- STO [P4mm]: GGA-PBEsol mean high-frequency relative permittivity 6.183, static refractive index n(0) averaged over directions 2.486 [measured: SrTiO3 (Pm-3m): electronic permittivity = 6.2 (from n squared), refractive index = 2.3977 (at 610 nm)]
- yttrium scandate [P6_3/mmc], (10-10) in-plane biaxial strain of +2.4%: GGA-PBE unit-cell edge length c 12.66 Å, calculated density 4.300 g/cc, mean nearest-neighbor separation 2.122 Å, shortest O–neighbor distance in the first coordination shell 2.052 Å, longest O–neighbour distance in the first coordination sphere 2.337 Å, strain along the (10-10) plane normal -2.145 % [measured: unstrained YScO3 (perovskite, Pnma): density = 4.931 g/cm³ (from unit-cell volume)]
- half-Heusler HfPdSn: GGA-PBEsol mean atomic volume 20.6 Å³/atom [measured: volume = 20.83 Å³/atom (diffraction)]
- Ca2SnTiO6 [Pmm2]: r²SCAN mean atomic volume 12.5 Å³/atom